Computed values

ordered W0.5Mo0.5 [Cmmm] by PET-OMat-S (machine-learned potential) (remark: without LO-TO splitting) -> top optical phonon 240 cm-1
B2 nickel monoaluminide [Pm-3m], -2.4% uniaxial strain along [001] by r2SCAN (remark: doubtful) -> energy relative to the unstrained cell 1.561 meV/atom
NbWMo2Se8 [P-6m2] by GFN1-xTB (tight binding) (remark: doubtful: it relaxed to a cell whose proportions differ from the given one's by over 8%) -> volume 19.0 Å³/atom
CdZn3O4 [Amm2] by SevenNet-l3i5 (machine-learned potential) -> bulk modulus 108 GPa
ordered SrBiO2Br0.5Cl0.5 [Amm2], -0.75% biaxial strain in the (001) plane by PBE -> lattice constant a 5.663 Å, lattice constant b 5.785 Å, lattice constant c 13.05 Å, density 6.000 g/cm³, mean distance to the nearest neighbour 2.503 Å, shortest distance from Sr to its first shell of neighbours 2.492 Å
Ni9Al2Ge [P4/mmm], +1.5% biaxial strain in the (100) plane by r2SCAN -> largest spin moment on one atom 0.389 μB
Li2MnFeO4 [C2/c] by PBE+U -> net moment 0.12 μB/atom
SrCr3Fe4O12 [Im-3] by PBE+U -> lattice constant a 7.545 Å
Sr3MnSb2O9 [P63/mmc] by PBE+U -> energy of formation -2.52 eV/atom
chromium oxybromide (CrOBr), isolated sheet, +1.5% biaxial strain in its plane by PBE+U -> ionization energy 6.31 eV
MnPTe3 [R-3] by rev-vdW-DF2 -> density of states within about 0.2 eV of the Fermi level 0.833 states/eV per atom, spin polarisation near the Fermi level -55.78 %, largest spin moment on one atom 1.872 μB
ordered In0.5Al0.25Ga0.25N [P3m1] by GW (G0W0 from PBE) -> computed band gap 1.36 eV
cubic perovskite barium zirconate, +1.6% biaxial strain in the (110) plane by PBE -> lowest optical phonon at the zone centre (negative if imaginary) 73.05 cm⁻¹, mean electronic relative permittivity 4.887; vs measured: unstrained BaZrO3 (Pm-3m): electronic permittivity 4
sulfur (S) [P3121] by PBE (remark: doubtful) -> volume 34.0 Å³/atom; vs measured: S (Fddd): volume 25.32 Å³/atom (diffraction)
CdHgZn2S4 [P3m1], +2% biaxial strain in the (0001) plane by r2SCAN -> mean electron mass 0.14 m_e
ZrSiN2 [P4/mmm] by MACE-MPA-0 (machine-learned potential) -> shear modulus (Hill average) 48.86 GPa, Young's modulus (Hill average) 137.2 GPa, elastic constant C11 416.6 GPa, elastic constant C12 146.9 GPa, elastic constant C13 151.8 GPa, elastic constant C33 405.4 GPa
AgMgGa2Ge2 [P3m1] by PET-OMat-S (machine-learned potential) -> volume 19.7 Å³/atom
AgTiAl2 [P-6m2] by LDA -> density of states within about 0.2 eV of the Fermi level 0.463 states/eV per atom, mean Fermi velocity 3.858 10⁵ m/s
ordered Ga0.5Al0.5P [P3m1] by PBE -> volume 21.1 Å³/atom
Al3B5N8 [Pm], at 2 GPa by PBE+D3(BJ) -> longest distance from N to its first shell of neighbours 1.601 Å, change in volume -4.996 %
ThCr2Si2-type SrCo2P2 by PBE -> net moment 0.16 μB/atom
SrMnSi2O7 [Cmcm] by PBE+U -> lattice constant a 5.350 Å, lattice constant b 14.78 Å, lattice constant c 7.084 Å
α-manganese sulfide [Fm-3m] by PBE (remark: not the ground state) -> elastic Debye temperature 389.2 K; vs measured: Debye temperature 299 K (NaCl type, 298 K, diffraction, X-ray Debye-Waller factors)
Fe3Co3Pb2C2 [Pmmm], +1% biaxial strain in the (100) plane by PBEsol -> longest distance from Fe to its first shell of neighbours 1.957 Å, strain normal to the (100) plane -0.634 %